Simulation summary

[DFT (PBE)] TiBi₂PbO₆ (space group R32), pressurized to 6 GPa: CBM effective mass = 3.24 m₀
[DFT-LDA] In₃AlP₄ (space group P4̄3m): CBM effective mass = 0.11 m₀
[DFT-LDA] Zn₃Pb₂S₄Se (space group R3m) (remark: doubtful: the gap is so narrow that the bands may be inverted): CBM effective mass = 0.51 m₀
[r²SCAN+D3(BJ)] GaIn₃Se₂S₂ (space group P3m1), +3% biaxial strain parallel to (0001), zero out-of-plane strain: CBM effective mass = 0.18 m₀
[DFT (PBEsol)] zinc pyroarsenate (space group C2/m): CBM effective mass = 0.28 m₀
[DFT (PBE)] SbFeO3 (space group R3c) (remark: doubtful): CBM effective mass = 4.08 m₀
[DFT-LDA] Sn₃GeO₄ (space group Cm): CBM effective mass = 0.30 m₀
[mBJ] Ga₆PAs₄Sb (space group R3): CBM effective mass = 0.09 m₀
[DFT (PBE)] zirconium germanate (space group P4̄m2): CBM effective mass = 0.26 m₀
[PBE+D3(BJ)] W4SeS7 (space group Cm), -1.2% biaxial strain in the (100) plane (remark: doubtful): CBM effective mass = 0.46 m₀
[PBE+D3(BJ)] Ga₃P₂As (space group P3m1), [112̄0]–[0001] shear strain: +1.5% (remark: doubtful): CBM effective mass = 0.18 m₀
[DFT (PBEsol)] 2H-aluminum nitride: CBM effective mass = 0.36 m₀
[DFT (PBEsol)] SnCdGe₂O₇ (space group C2), uniaxial strain ε = +2% along [100]: CBM effective mass = 0.24 m₀
[DFT-LDA] scheelite-type NaO₄I, (001) plane strained biaxially by -3%: CBM effective mass = 0.49 m₀
[DFT (PBEsol)] HgCdMg₃SSe₄ (space group Pm), (001) plane strained biaxially by +2.4%: CBM effective mass = 0.09 m₀
[DFT (PBEsol)] Mn2OS (space group P-4m2) (remark: doubtful): CBM effective mass = 1.20 m₀
[DFT (PBEsol)] Cd₂Mg₂TeSe₃ (space group R3m): CBM effective mass = 0.11 m₀
[mBJ] SnGeSi₂O₈ (space group Immm), pressurized to 12 GPa: CBM effective mass = 0.39 m₀
[DFT (PBEsol)] tricadmium silicate (space group P4/nmm), (001) plane strained biaxially by -0.5%: CBM effective mass = 0.24 m₀
[DFT (PBEsol)] wurtzite gallium nitride (space group P6₃mc), (0001) plane strained biaxially by +2%: CBM effective mass = 0.16 m₀ [measured: unstrained GaN (wurtzite, P63mc): electron mass = 0.2 m_e (300 K)]
[DFT (PBEsol)] Zr₂HfSiO₈ (space group Pm): CBM effective mass = 0.70 m₀
[DFT (PBE)] wurtzite ZnS (space group P63mc), -1.2% uniaxial strain along [11-20]: CBM effective mass = 0.18 m₀ [measured: unstrained ZnS (P63mc): electron mass = 0.28 m_e (experimental value quoted from Madelung's 1992 compilation)]
[DFT (PBEsol)] NbTaNa₂O₆ (space group P4/m): CBM effective mass = 0.41 m₀
[DFT-LDA] SnHfSr₂O₆ (space group I4/m): CBM effective mass = 0.39 m₀